Calculated properties

At the DFT (r2SCAN) level, GePt3Si2Ti3 [P-62m] shows a V/N of 15.2 Å3/atom. At the GFN1-xTB (tight binding) level, HfO8Ti3 [Immm] ((001) biaxial strain, ε = +2.4%) shows a V/N of 10.1 Å3/atom. At the DFT (PBEsol) level, O5SbTa [I4mm] (external pressure of 15 GPa) shows a V/N of 16.4 Å3/atom. According to r²SCAN+SOC, Al3C5Zr3 [P63/mmc] has a V/N of 12.2 Å3/atom. Measurements on MnS (Fm-3m) find a volume of 17.82 Å³/atom (diffraction). At the BLYP level, manganous sulfide [Fm-3m] (remark: not the ground state) shows a V/N of 18.2 Å3/atom. According to PBE+D3(BJ), HfReS2Se2 [P3m1] ((0001) biaxial strain, ε = +1.5%) has a V/N of 21.1 Å3/atom. According to SevenNet-l3i5 (machine-learned potential), NbSF2 [P4/mmm] has a V/N of 20.4 Å3/atom. Experimentally, unstrained Na3SbO4 (P2/c) has a volume of 12.21 Å³/atom (diffraction). According to PW91, Na3SbO4 [P-43n] (+2% biaxial strain in the (111) plane) has a V/N of 16.1 Å3/atom. Experiment gives Fe2TiO5 (Cmcm) a volume of 11.32 Å³/atom (diffraction). According to CHGNet 0.3.0 (machine-learned potential), pseudobrookite iron(III) titanate has a V/N of 11.8 Å3/atom. As measured, Ta (P-421m) has a volume of 18.34 Å³/atom (diffraction). At the CHGNet 0.3.0 (machine-learned potential) level, fcc elemental tantalum shows a V/N of 18.8 Å3/atom. Experiment gives InN (P63mc) a volume of 15.39 Å³/atom (diffraction). At the MS2 level, rocksalt indium mononitride shows a V/N of 12.6 Å3/atom. At the MACE-MPA-0 (machine-learned potential) level, Hg2S3SeZn2 [Pm] shows a V/N of 24.2 Å3/atom. At the DFT (PBEsol) level, Mg5Cd2O7 [C2/m] (-3% biaxial strain in the (001) plane) shows a V/N of 10.1 Å3/atom. According to MACE-MPA-0+D3(BJ) (machine-learned potential), CdHg2Te3 [P3m1] has a V/N of 35.3 Å3/atom. Experimentally, unstrained BaTiO3 (P4mm) has a volume of 12.85 Å³/atom (diffraction). According to DFT (PBEsol), tetragonal perovskite barium metatitanate ((100) biaxial strain, ε = -3%) has a V/N of 12.3 Å3/atom. As measured, unstrained SnSb (Fm-3m) has a volume of 28.79 Å³/atom (diffraction). At the MACE-MPA-0 (machine-learned potential) level, rocksalt tin antimonide ([111] axis strained uniaxially by -1%) shows a V/N of 29.3 Å3/atom. At the vdW-DF-cx level, HfTa2Nb2N5 [R-3m] shows a V/N of 10.8 Å3/atom. According to SevenNet-0 (machine-learned potential), I2Li2Na2O [I4/mmm] has a V/N of 22.8 Å3/atom. When unstrained CrTe (P63/mmc) is measured, the volume is 21.31 Å³/atom (diffraction). According to DFT (PBEsol), NiAs-type CrTe [P63/mmc] (-2% biaxial strain in the (0001) plane) has a V/N of 20.3 Å3/atom. At the DFT (PBEsol) level, TiW6 [Fmmm] shows a V/N of 15.7 Å3/atom. According to GFN1-xTB (tight binding), MoS3SeW [P3m1] ((0001) biaxial strain, ε = +3%) has a V/N of 18.6 Å3/atom. According to DFT (PBE), yttrium orthoscandate [P2/m] ((001) biaxial strain, ε = +1%) has a V/N of 12.7 Å3/atom. As measured, unstrained Al4Bi2O9 (Pbam) has a volume of 11.91 Å³/atom (300 K, diffraction). According to PET-OMAD-S (machine-learned potential), mullite-type Al4Bi2O9 ((001) biaxial strain, ε = +1%) has a V/N of 12.1 Å3/atom. Experiment gives GeTe (Fm-3m) a volume of 26.81 Å³/atom (diffraction). According to DFT (PBE), cubic GeTe [Fm-3m] has a V/N of 27.2 Å3/atom.